Crystal & Symmetry & Method & Volume [Å³/atom] & lab value \\
\hline
Ge4 Pb1 Si2 Sn1 & Fmm2 & GFN1-xTB (tight binding) & 26.6 & - \\
rock-salt TiN & Fm-3m & DFT (PBEsol) & 9.3 & volume 9.51 Å³/atom (diffraction) \\
Hf3Zr3N6S2O & Cm & DFT (r2SCAN) & 13.5 & - \\
Ba1 O4 Ru1 Sr1 & I4mm & MACE-MPA-0 (machine-learned potential) & 15.0 & - \\
Ca1 S4 Sn3 & Pm-3m & DFT (PBE) & 24.5 & - \\
BiSbTe3 & R3m & PBE+D3(BJ) & 32.3 & - \\
Ge2 Se3 Sn2 Te1 & Cm & MACE-MPA-0 (machine-learned potential) & 27.3 & - \\
La1 Rh1 Si3 & I4mm & DFT (r2SCAN) & 18.0 & - \\
face-centered cubic silver & - & DFT (LDA) & 16.0 & volume 17.06 Å³/atom (diffraction) \\
hexagonal lanthanum chloride & - & DFT (PBE) & 27.4 & - \\
strontium & Fm-3m & DFT (PBE) & 54.7 & volume 56.32 Å³/atom (diffraction) \\
Ge1 Si1 Ta1 Ti1 & Pmmn & DFT (PBE) & 15.9 & - \\
Mn3 W1 & Fm-3m & DFT (PBEsol) & 12.1 & - \\
Be1 Cd1 Se3 Zn1 & P3m1 & DFT (r2SCAN) & 22.8 & - \\
HgCdSTe & P3m1 & CHGNet 0.3.0 (machine-learned potential) & 31.3 & - \\
Al1 La2 O6 Sc1 & R-3 & DFT (LDA) & 11.6 & - \\